DFT (PBEsol) predicts that trigonal Ga2SiTe (11-20) (P3m1, No. 156) (8.3 Å thin film) has an ionization potential of 4.92 eV.

DFT (PBEsol) gives tetragonal Al5Cu4Ir (P4/m, No. 83) a lattice parameter a of 6.587 Å and a unit cell dimension c of 2.985 Å.

DFT (PBE) gives a neutral vacant Pb site in trigonal PbGaIn2Sr2 (P3m1, No. 156) (supercell of 24 atoms) a DOS within ~0.4 eV of E_F of 0.538 states/eV per atom.

LDA (VWN) gives CsCl-type MgLi (remark: doubtful: it includes the strain energy of another functional's geometry) an enthalpy of mixing ΔH_mix with respect to pure Im-3m lithium and Im-3m magnesium of -90.86 meV per atom.

DFT (PBEsol) gives orthorhombic WNb (100) (Cmmm, No. 65) (4.8 Å thin film) an E_vac − E_F of 3.80 eV.

rSCAN predicts that a neutral Te self-interstitial in trigonal MgZnSeTe (P3m1, No. 156) (36-atom supercell, elemental reference states) (remark: doubtful: it includes the strain energy of another functional's geometry) has a formation energy E_f of 1.08 eV.

DFT (PBEsol) gives the neutral H interstitial in cubic lithium sulfide (48-atom simulation cell, S-rich chemical potentials) a formation energy E_f of 1.93 eV.

DFT (PBEsol) gives tetragonal BiCuOTe (100) (P4/nmm, No. 129) (4.0 Å thin film) a surface energy γ of 0.39 J m⁻².

DFT (PBEsol) gives Sn incorporated on the As sublattice in trigonal AlGa2P2As (P3m1, No. 156) (1-in-4 replacement) (remark: doubtful: the moment doesn't fit the electron count, so bands are partly filled on this k-mesh) a total spin moment per cell of 0.553 Bohr magnetons and a maximum spin magnetic moment on a single atom of 0.139 Bohr magnetons.

DFT (PBEsol) gives trigonal ZnCd2HgO4 (11-20) (P3m1, No. 156) (5.2 Å thin film) an ionization potential of 5.70 eV.

In experiments on bulk PbS0.5Se0.5 (alloy, Fm-3m), the band gap is 0.33 eV (300 K). HSE03 gives the (11-20) surface of Pb2SSe (R-3m) (4.3 Å film) a computed band gap E_g of 2.13 eV.

r2SCAN+SOC predicts that hexagonal Al2La2I (P6_3/mmc, No. 194) has a computed band gap E_g of 0.00 eV.

DFT (PBEsol) gives monoclinic Si2Se3S (C2, No. 5) a volume of 24.5 Å³ per atom.

MACE-MPA-0 (machine-learned potential) predicts that neutral Hf on the Ti site in tetragonal TiZrHf2O8 (I-4, No. 82) (48-atom supercell, elemental reference states) has a formation energy E_f of -1.20 eV.

When LiAsO3 (R-3) is measured, a = 4.808, c = 14.21 Å (trigonal). When LiAsO3 (C2/c) is measured, the density is 3.66 g/cm³ (single crystal, pycnometry). DFT (LDA) predicts that ilmenite-type lithium metaarsenate (R-3, No. 148) has a lattice parameter a of 4.822 Å, a unit cell dimension c of 13.90 Å, a density ρ of 4.622 g/cm3, an avg. NN distance r_NN of 1.860 Å and a minimum interatomic distance of 1.833 Å.

DFT (PBE) gives α-quartz germania (0001) (5.8 Å thin film) an ionization potential of 8.18 eV.

DFT (r2SCAN) predicts that a sheet of GaTe has a lattice parameter a of 4.093 Å, a length of lattice vector b of 7.078 Å, an avg. NN distance r_NN of 2.553 Å, a geometric thickness (center to center of the outermost atoms) of 4.941 Å and a mean Ga–neighbor distance (4 nearest neighbors) of 2.613 Å.

r2SCAN+rVV10 gives Pd substituting for Ni in L10 CuNi (P4/mmm) (1 in 16) (remark: doubtful) a DOS within ~0.4 eV of E_F of 1.032 states/eV per atom.

DFT (LDA) predicts that the (111) surface of cubic Ag2O (Pn-3m) (5.4 Å film) has an ionization potential of 5.70 eV.

DFT (PBEsol) predicts that monoclinic SnSi4 (C2/m, No. 12) has a volume of 22.5 Å³ per atom.

Experimentally, BN (P63mc) has a = 2.55 Å (wurtzite, 300 K). DFT (PBE) gives w-boron nitride a lattice parameter a of 2.555 Å and a unit cell dimension c of 4.225 Å.

DFT (PBE) predicts that the (11-20) surface of Pb2SeTe (R-3m) (6.7 Å film) has an E_vac − E_F of 4.33 eV.

PET-OMAD-S (machine-learned potential) predicts that NiAs-type CuSn (10-10) (P6_3/mmc, No. 194) (10.7 Å thin film) has a surface energy γ of 0.89 J m⁻².

Experimentally, CrB4 (Pnnm) has a = 4.747, b = 5.48, c = 2.868 Å (single crystal, single-crystal X-ray diffraction, on the paper's own axes) and a density of 4.25 g/cm³ (theoretical density). DFT (r2SCAN) predicts that oP10-chromium tetraboride has a lattice parameter a of 4.711 Å, a length of lattice vector b of 5.452 Å, a unit cell dimension c of 2.848 Å, a density ρ of 4.324 g/cm3, an avg. NN distance r_NN of 1.788 Å and a minimum interatomic distance of 1.725 Å.

PET-OMAD-S (machine-learned potential) gives monoclinic Si3GeSn2 (Cm, No. 8) (remark: without LO-TO splitting) a top zone-centre optical mode of 453 cm-1.

DFT (PBE) predicts that Ni incorporated on the Cu sublattice in hexagonal Pb3CuZr5 (P6_3/mcm, No. 193) (1-in-4 replacement) has a lattice parameter a of 8.782 Å, a unit cell dimension c of 5.956 Å, a ⟨d⟩ from the doped site to its 8 NNs of 2.727 Å and a volume change per atom of -0.042 %.

DFT (r2SCAN) predicts that the (001) surface of rock-salt MgSe (Fm-3m) (13.6 Å film) has an ionization potential of 5.55 eV.

DFT (r2SCAN) gives MnP-type chromium arsenide (010) (3.6 Å thin film) an E_vac − E_F of 5.30 eV.

DFT (LDA) predicts that a (001)-oriented surface of cubic europium telluride (EuTe) (Fm-3m, No. 225) (9.6 Å thin film) (remark: doubtful) has a DOS within ~0.2 eV of E_F of 0.595 states/eV per atom and a spin polarisation near the Fermi level of 88.41 %.

MACE-MPA-0 (machine-learned potential) gives orthorhombic ZrHf4N5 (010) (Immm, No. 71) (9.1 Å thin film) a surface energy γ of 1.37 J m⁻².

DFT (r2SCAN) gives a neutral vacant Ni site (site 5 of 5) in monoclinic Ni7Co2Mn3 (P2/m, No. 10) (supercell of 24 atoms) a DOS within ~0.4 eV of E_F of 0.707 states/eV per atom, a spin polarisation near the Fermi level of -46.75 %, a total spin moment per cell of 38.12 Bohr magnetons and a maximum spin magnetic moment on a single atom of 3.617 Bohr magnetons.

DFT (PBEsol) predicts that hexagonal AuScSi (11-20) (P-6m2, No. 187) (4.2 Å thin film) has a DOS within ~0.2 eV of E_F of 0.853 states/eV per atom.